Simulation summary

tetragonal Ag3 Ru1 Y4 in P4/mmm was studied in DFT-HSE06, where its E_f equals -0.4 eV atom⁻¹.
rhombohedral Cd1 Se1 in R3m was studied in PET-OMat-S (machine-learned potential), where its E_f equals -0.6 eV atom⁻¹. In the lab, Cd1 Se1 (P63mc) shows a formation enthalpy of -143 kJ/mol (298 K, experimental value quoted from handbooks).